stishovite (SiO2) (P42/mnm), (110) surface, 8.9 Å film
functional: DFT-LDA
electron affinity χ: 4.44 eV
observed: SiO2 (amorphous): electron affinity 0.9 eV (300 K, approximate)

GaAlSb2 (P3m1)
functional: r²SCAN
theoretical smallest direct gap: 0.368 eV

MgIn2Se4 (R-3m), sheet, 1 layer
functional: PBE+D3(BJ)
energy of cleavage: 0.30 J/m²

wurtzite mercury selenide
functional: Stillinger-Weber (force field)
volume: 28.2 A^3/atom
observed: HgSe (F-43m): volume 28.15 Å³/atom (diffraction)

Ti₅NbRu₆ (I4/mmm), Ti-site Hf (Hf_Ti) (site 3 of 3), 20% Hf-doped
functional: GGA-PBEsol
electronic density of states near the Fermi level (within about 0.4 eV): 0.534 states/eV per atom

Co₂FeAl (Fm-3m)
functional: GGA-PBE
remark: doubtful
electronic density of states near the Fermi level (within about 0.2 eV): 0.260 states/eV per atom
spin polarization near EF: 62.28 %

chalcopyrite copper aluminum diselenide (1 1 0) surface, d_slab = 3.9 Å
functional: HSE03
electron affinity χ: 3.13 eV

AlGaO₃ (11-20) surface (R3c), d_slab = 9.8 Å
functional: PBEsol+D3(BJ)
remark: doubtful: it includes the strain energy of another functional's geometry
γ_surf: 2.39 J/m²

SrPbZrTiO₆ (I-4)
functional: GGA-PBEsol
remark: doubtful: it includes the strain energy of another functional's geometry
E_f: -2.86 eV atom⁻¹

AlNbO₄ (aluminum niobate) (Pbcn), (0 1 0) facet, d_slab = 5.6 Å
functional: r²SCAN
γ_surf: 0.85 J/m²

Al₃InP₄ (P-43m)
functional: r²SCAN
remark: doubtful: it includes the strain energy of another functional's geometry
mixing enthalpy with respect to F-43m AlP and F-43m InP: 10.90 meV per atom

PdAu₃, (111)-oriented film, ~9 Å thick
functional: LDA (VWN)
remark: doubtful
electronic density of states near the Fermi level (within about 0.2 eV): 0.404 states/eV per atom

AuSb₂ (gold diantimonide) (Pa-3)
functional: GGA-PBE
electronic density of states near the Fermi level (within about 0.4 eV): 0.428 states/eV per atom

antifluorite lithium selenide (Fm-3m), Se-site I (I_Se), 1-in-16 replacement
functional: PW91
remark: doubtful: it includes the strain energy of another functional's geometry
substitution energy: 2.27 eV

Si₇C₅Ge₂ (P1), neutral Si-site vacancy (V_Si) (site 7 of 7), supercell size: 28 atoms, reference: pure elements
functional: DFT-LDA
remark: doubtful: it includes the strain energy of another functional's geometry
energy of formation: 0.94 eV

HfTi₂SnO₈ (Imm2)
functional: rSCAN
remark: doubtful: it includes the strain energy of another functional's geometry
mixing enthalpy with respect to Immm HfTi₃O₈ and Immm HfSn₃O₈: 15.30 meV per atom